When Fr₂HfH₆ (#164) is calculated with SCAN, the volume is 21 Å³/atom.
When Ga₇P₂As₃Sb₂ (#160) is calculated with DFT (PBEsol), the volume is 24 Å³/atom.
We ran r2SCAN+D3(BJ) on PbF₄ (#217) (under 2 GPa) (remark: doubtful) and found that its volume is 13 Å³/atom. In experiments on PbF4 (I4/mmm) at ambient pressure, the volume is 14.48 Å³/atom (diffraction).
When SnGe8Si3 (P3m1) is calculated with DFT (r2SCAN), the volume is 23 Å³/atom.
We ran DFT (PBEsol) on Na₆AsPS₈ (#6) (uniaxial strain ∥ [001]: +2%) and found that its volume is 26 Å³/atom.
When Hf₂OCl₅ (#139) is calculated with WC, the volume is 27 Å³/atom.
When GeFBr (#12) is calculated with r2SCAN+rVV10, the volume is 24 Å³/atom.
We ran Stillinger-Weber (force field) on HgZn5S5Se (P3m1) (-2.4% uniaxial strain along [0001]) and found that its volume is 21 Å³/atom.
We ran DFT (PBEsol) on Fe₅Ga₂Sn (#139) and found that its volume is 12 Å³/atom.
When ordered KTa₀.₇₅Nb₀.₂₅O₃ (#229) ((111) plane strained biaxially by +2%) is calculated with DFT (r2SCAN), the volume is 13 Å³/atom.
We ran DFT (PBEsol) on RhCo3Ag2 (Amm2) and found that its volume is 13 Å³/atom.
We ran DFT (r2SCAN) on PtInSi (#129) (uniaxial strain ∥ [110]: +1.5%) and found that its volume is 19 Å³/atom.
When LiHF₂ (#166) is calculated with DFT (PBEsol), the volume is 8 Å³/atom.
When Pt7Cu (Fm-3m) (at 2.5 GPa) is calculated with PET-OMAD-S (machine-learned potential), the volume is 14 Å³/atom. When Pt7Cu (Fm-3m) at ambient pressure is measured, the volume is 14.77 Å³/atom (diffraction).
We ran SOGGA on In₄Al₃P₆Sb (#160) and found that its volume is 24 Å³/atom.
When monoclinic Cu₂SiS₃ (under 5 GPa) is calculated with PET-OMat-S+D3(BJ) (machine-learned potential), the volume is 16 Å³/atom.
When ScSb₃Se₄Te₂ (#8) (uniaxial strain ∥ [010]: -1%) is calculated with PET-OMat-S+D3(BJ) (machine-learned potential), the volume is 28 Å³/atom.
We ran DFT (LDA) on BiSb₂Te₄ (#166) and found that its volume is 32 Å³/atom.
When Ga₄AlInN₆ (#146) is calculated with DFT (r2SCAN), the volume is 12 Å³/atom.
We ran LAK on ordered Hf₀.₅Ti₀.₅SiO₄ (#119) and found that its volume is 10 Å³/atom.
We ran hybrid DFT (HSE06) on YCu₂BiO₂Se₂ (#8) and found that its volume is 17 Å³/atom.
We ran PET-OMat-S (machine-learned potential) on InB₄N₂As₃ (#160) and found that its volume is 13 Å³/atom.
When Pb₂CdS₃ (#139) is calculated with MACE-MPA-0 (machine-learned potential), the volume is 26 Å³/atom.
When double perovskite Cs₂NaYbCl₆ ((001) plane strained biaxially by -2.4%) is calculated with PET-OMat-S (machine-learned potential), the volume is 31 Å³/atom.
We ran DFT (PBEsol) on Al₆NP₄As (#156) (under 2 GPa) and found that its volume is 19 Å³/atom.
We ran DFT (PBEsol) on Mo₃S₄ (#148) (under 9 GPa) and found that its volume is 17 Å³/atom. Experiment gives Mo3S4 (R-3) at ambient pressure a volume of 18.99 Å³/atom (diffraction).
We ran PET-OMat-S (machine-learned potential) on Ti₃CoS₆ (#146) (R3 ordering, 50% unlike pairs) and found that its volume is 17 Å³/atom.
We ran DFT (PBEsol) on Cu₄AlGa₂BS₈ (#5) ((001) plane strained biaxially by -1.5%) and found that its volume is 17 Å³/atom.
When CaFeNiSi₂ (#119) ((001) plane strained biaxially by -2%) is calculated with DFT (r2SCAN), the volume is 15 Å³/atom.
When C₂H₄N₂Se₂ (#14) (under 0.5 GPa) is calculated with r2SCAN+D3(BJ), the volume is 13 Å³/atom.
When CdPb4Se5 (I4/mmm) is calculated with GFN1-xTB (tight binding), the volume is 26 Å³/atom.
We ran DFT (r2SCAN) on NbWGe (#129) and found that its volume is 17 Å³/atom.